First-principles data

RPBE run on rock-salt YS [Fm-3m] finished: lattice parameter a = 5.576 Å; vs expt.: a = 5.466 Å